| Crystal | Symmetry | Case | Method | Remark | Result | expt. |
|---|---|---|---|---|---|---|
| Fe₄V | I4/mmm, No. 139 | - | DFT-PBEsol | doubtful | bulk modulus B_0 212 GPa | - |
| Sn₄Pd₃ | C2/m, No. 12 | - | DFT-PBEsol | - | bulk modulus B_0 109 GPa | - |
| LaTeF | P6₃/mmc, No. 194 | - | DFT-PBEsol | without LO-TO splitting | ω_max(Γ) 264 1/cm | - |
| Ba3Ti2Te6 | I4/mmm | - | MACE-MPA-0 (machine-learned potential) | without LO-TO splitting | ω_max(Γ) 203 1/cm | - |
| Lu₄Ba₃O₉ | R32, No. 155 | ε_biax = +2% in the (0001) plane | SevenNet-0 (machine-learned potential) | - | E_strained − E_unstrained 9.947 meV per atom; half-trace of the in-plane stress tensor (compression negative) 4.751 GPa | - |
| ordered Mg₀.₄Zn₀.₆O | R-3m, No. 166 | - | DFT-r2SCAN | - | theoretical band gap E_g 2.79 eV | Mg0.4Zn0.6O (alloy, wurtzite, P63mc): optical gap 4.35 eV (film, 298 K, direct-gap plot, excitonic edge, barrier layer, optical transmittance) |
| V₂ZrN₃ | P4/mmm, No. 123 | with the lattice vectors of ZrTi₂N₃ | DFT-PBEsol | - | DOS within ~0.4 eV of E_F 0.815 states/eV per atom; spin polarisation in the vicinity of the Fermi level 21.32 %; largest local spin magnetic moment μ_spin 0.705 Bohr magnetons | - |
| Cd₂Na₂RbKTe₄ | C222, No. 21 | - | DFT-r2SCAN | - | electron effective mass 0.19 mₑ | - |
| PbCl₄ | I-42m, No. 121 | under 1.5 GPa | HSE06+D3 | - | theoretical lowest direct band-gap energy E_dir 3.094 eV | - |
| Al₆TaTi | P4/mmm, No. 123 | - | HISS | - | theoretical band gap E_g 0.00 eV | - |
| BaHBrCl | Pm, No. 6 | ε_biax = +1% in the (001) plane | WC | - | theoretical lowest direct band-gap energy E_dir 5.290 eV | - |
| Bi₂S₂Se | R3m, No. 160 | - | r²SCAN+rVV10 | - | reciprocal of the direction-averaged inverse hole effective mass 0.471 mₑ | - |
| ordered InP₀.₂₅As₀.₇₅ | I-42m, No. 121 | - | DFT (LDA) | - | elastic stiffness constant C44 39.28 GPa; Poisson's ratio ν_H in the Hill approximation 0.299; empirical-model Hv 4.425 GPa; v_L (polycrystal) 4.286 km s⁻¹; shear sound speed (polycrystalline) 2.295 km s⁻¹; elastic Debye temperature θ_D 255.4 K | - |
| PbLi₂GeTe₂SSe | Cm, No. 8 | - | rVV10 | doubtful: it includes the strain energy of another functional's geometry | E_f -0.62 eV/atom | - |
| AlCu₄Zr | F-43m, No. 216 | - | MS-B86bl | - | E_f -0.23 eV/atom | - |
| SnCoLi₂S₄ | I-42m, No. 121 | - | DFT-HSE06 | - | mean atomic volume 21.1 A^3/atom | SnCoLi2S4 (Pc): volume 21.15 Å³/atom (296 K, diffraction) |
| PbZn₂YMg | I-4m2, No. 119 | - | DFT (LDA) | - | E_f -0.28 eV/atom | - |
| Fe₃TiTaSc | I4/mmm, No. 139 | - | DFT (LDA) | doubtful: it includes the strain energy of another functional's geometry | E_f -0.39 eV/atom | - |
| ScSCl | Pmmn, No. 59 | - | rVV10 | - | mean atomic volume 23.2 A^3/atom | - |
| AlGa₃P₃N | R3m, No. 160 | - | DFT-r2SCAN | - | lowest zone-centre optic mode frequency (negative when imaginary) 71.27 1/cm | - |
| In2Au2Sn | P-3m1 | - | DFT-PBEsol | - | Voigt–Reuss–Hill shear modulus 9.36 GPa; isotropic Young's modulus in the Voigt–Reuss–Hill (VRH) scheme 26.88 GPa; elastic stiffness constant C11 82.95 GPa; elastic stiffness constant C12 60.99 GPa; elastic stiffness constant C13 65.64 GPa; elastic stiffness constant C33 80.51 GPa | - |
| MoTi₃Ge₂ | P4/mmm, No. 123 | - | PET-MAD-S 1.6 (machine-learned potential) | without LO-TO splitting | ω_max(Γ) 283 1/cm | - |
| ordered Ta₁.₅Nb₀.₅Re | P4/mmm, No. 123 | - | HISS | - | theoretical band gap E_g 0.00 eV | - |
| GaAlMg₂Li₂O₆ | C2, No. 5 | - | DFT-HSE06 | - | lowest zone-centre optic mode frequency (negative when imaginary) 192.2 1/cm | - |